First-principles data

1. (11-20)-oriented ordered AlP0.5As0.5 surface in R3m, 17.7 Å film: DFT-PBEsol avg. NN distance r_NN 2.381 Å, film thickness measured between the outermost atomic centers 16.45 Å, minimum interatomic distance 2.323 Å
2. ordered Al0.5Ga0.5Sb in P-4m2: MACE-MPA-0 (machine-learned potential) highest Gamma-point phonon wavenumber of the calculated cell 285.4 cm^-1, mixing energy relative to GaSb and AlSb in the F-43m structure -4.209 meV atom⁻¹
3. WSBr in F-43m: PET-OMat-S (machine-learned potential) enthalpy of formation -0.62 eV/atom
4. Si4CGe3 in Amm2, point defect Sb_{Ge} (site 2 of 2), 1 in 12: DFT-PBEsol cell parameter a 3.753 Å, unit cell dimension b 7.518 Å, unit cell dimension c 10.52 Å, ⟨d⟩ from the doped site to its 4 NNs 2.511 Å, volumetric strain based on volume per atom 1.563 %
5. ordered Hf0.5Ti0.5O2 in P21212: hybrid DFT (HSE06) theoretical largest energy gap near the Fermi level 4.320 eV, theoretical energy separation between the highest filled and lowest empty states 4.320 eV; vs measured: Hf0.5Ti0.5O2 (orthorhombic, Pbcn): optical gap 3.42 eV (film, annealed, indirect allowed transition, XPS Hf:Ti 0.38:0.62, optical absorption)
6. Ta2NbN3 in Pmc21, neutral point defect H_{i}, 24-atom cell: DFT-PBE largest displacement of a host atom 0.044 Å
7. MgTiO3 in C2/m, (100) surface, 12.7 Å film: PBE+U (remark: doubtful: it includes the strain energy of another functional's geometry) surface energy γ 0.34 J/m^2
8. (100)-oriented NbRuAl2 surface in I-4m2, 7.9 Å film: DFT-PBE (remark: doubtful: it includes the strain energy of another functional's geometry) surface energy γ 1.81 J/m^2
9. ordered Ge0.25Sn0.625Si0.125 in R3m: GFN1-xTB (tight binding) (remark: doubtful: the cell and its end members may not have kept one structure) mixing energy relative to GeSi3 and GeSn3 in the R3m structure 46.00 meV atom⁻¹
10. Sr2OS in R-3m, (11-20) surface, 5.9 Å film: DFT-PBEsol surface energy γ 0.88 J/m^2
11. BiTeI (bismuth tellurium iodide) in P3m1, freestanding sheet, 2 layers: HSE06@PBE theoretical E_gap 1.69 eV; vs measured: bulk BiTeI (P3m1): optical gap 0.45 eV (295 K, indirect edge, includes energy of participating phonon, absorption edge)
12. Al4As2S3 in P-6m2: DFT-PBE stiffness matrix element C44 0.92 GPa, highest Gamma-point phonon wavenumber of the calculated cell 367.8 cm^-1
13. (11-20)-oriented ordered AlP0.2As0.8 surface in R3m, 8.0 Å film: MS2 theoretical E_gap 1.52 eV
14. BaAgCuO2 in C2/c: DFT-PBE bulk modulus K 60 GPa
15. CoSi2 (cobalt disilicide) in P4/mmm, (110) slab, 5.7 Å film: PET-OMat-S (machine-learned potential) surface energy γ 1.10 J/m^2
16. InN (indium mononitride) in F-43m: MACE-MPA-0 (machine-learned potential) enthalpy of formation 0.05 eV/atom; vs measured: InN (P63mc): formation enthalpy -4.8 kcal/mol, or -0.104 eV/atom (298 K)
17. Sn4SeSO6 in R3m: DFT-PBEsol enthalpy of formation -1.26 eV/atom
18. MoReS4 in Cm, sheet, 1 layer: PBE+D3(BJ) enthalpy of formation -0.62 eV/atom
19. ordered In0.5Ga0.5Se in P63mc: PBE+D3(BJ) CBM effective mass 0.08 m_0
20. Ni (nickel), thin (0001)-oriented layer, about 8 Å thick: WC DOS within ~0.2 eV of E_F 1.874 states/eV per atom, DOS spin polarization near E_F -82.37 %, largest atomic spin magnetic moment 0.699 μ_B
21. Nb in Im-3m, (110) surface, 11.7 Å film: AM05 vacuum work function 4.50 eV; vs measured: work function 4.63 eV ((110) face)
22. CdBiO2Br in P21/m: MACE-MPA-0+D3(BJ) (machine-learned potential) Hill shear modulus 18.67 GPa, VRH Young's modulus 49.44 GPa, ν_VRH 0.324, isotropic aggregate V_P 3.162 km s⁻¹, S-wave velocity of the polycrystalline material 1.614 km s⁻¹, Debye characteristic temperature from elastic data 198.1 K
23. BiSbTe3, point defect In_{Bi} in a sheet, 1 in 4: HSE06@PBE (remark: doubtful) theoretical largest energy gap near the Fermi level 0.861 eV
24. Ta2Ga3, thin (100)-oriented layer, about 10 Å thick ({310} on the underlying cubic axes), with Zn for the outermost Ga: DFT-PBE DOS within ~0.2 eV of E_F 0.509 states/eV per atom
25. marcasite-type nickel diarsenide, point defect Co_{Ni}, 1 in 8: LAK (remark: doubtful: it includes the strain energy of another functional's geometry) ΔE_sub 0.17 eV
26. HfVS4 in C2/m, freestanding sheet, 2 layers: PBE+D3(BJ) avg. NN distance r_NN 2.406 Å, vertical height h between the lowest and highest atoms 8.633 Å, mean spacing of neighbouring layers 5.632 Å
27. Sr4Al3InSn4 in P3m1: DFT (r2SCAN) theoretical density 4.788 g/cc, avg. NN distance r_NN 2.980 Å, cell parameter a 4.664 Å, unit cell dimension c 18.80 Å, average nearest-neighbor distance around In (CN = 7) 3.109 Å, average nearest-neighbor distance around Al (CN = 7) 3.064 Å
28. GaAs (gallium monoarsenide), (110) slab, 8.0 Å film: vdW-DF-C09 EA 3.85 eV; vs measured: electron affinity 4.05 eV (single crystal, (110) face, cleaved surface)
29. Ru2Si in Pnma, (100) surface, 10.5 Å film: MACE-MPA-0 (machine-learned potential) surface energy γ 2.44 J/m^2
30. Ge2Si in P3m1, neutral point defect v_{Si} (site 2 of 2), 24-atom cell, Ge-rich: DFT-PBEsol (remark: doubtful: it includes the strain energy of another functional's geometry) E_f 2.26 eV
31. ordered Ta0.5Nb0.5Ga3 in P4/mmm, point defect Zn_{Ga} (next to 8 Ga and 4 Ta), 1 in 24: DFT-PBEsol DOS within ~0.4 eV of E_F 0.190 states/eV per atom
32. rock-salt CdS in Fm-3m, Hg substituting for Cd, 1 in 16: DFT-PBEsol cell parameter a 5.397 Å, ⟨d⟩ from the doped site to its 6 NNs 2.724 Å, volumetric strain based on volume per atom 0.317 %